- Al15RuCo15B [Cm]: r2SCAN maximum atomic magnetic moment μ_max 0.79 Bohr magnetons, magnitude of the spin polarisation of the Fermi-level density of states 11 %
- GaHg7EuP15 [Cm]: r2SCAN+rVV10 (remark: the magnetic order is undecided) maximum atomic magnetic moment μ_max 6.82 Bohr magnetons, spontaneous magnetization 0.16 T, magnitude of the spin polarisation of the Fermi-level density of states 32 %, energetic preference for ferromagnetism over the lowest-lying alternative ordering 1 meV per magnetic atom
- Ta3TiS6 [Pmma]: r2SCAN+rVV10 (remark: the magnetic order is undecided) maximum atomic magnetic moment μ_max 0.83 Bohr magnetons, spontaneous magnetization 0.00 T, magnitude of the spin polarisation of the Fermi-level density of states 0.00 %, energetic preference for ferromagnetism over the lowest-lying alternative ordering -2 meV per magnetic atom
- Mn6ZrGe6 [P6/mmm]: r2SCAN maximum atomic magnetic moment μ_max 2.44 Bohr magnetons, spontaneous magnetization 0.00 T, magnitude of the spin polarisation of the Fermi-level density of states 0.00 %, energetic preference for ferromagnetism over the lowest-lying alternative ordering -10.6 meV per magnetic atom [experiment: ordered moment 2.15 μB (for Mn, 2 K, neutron powder diffraction)]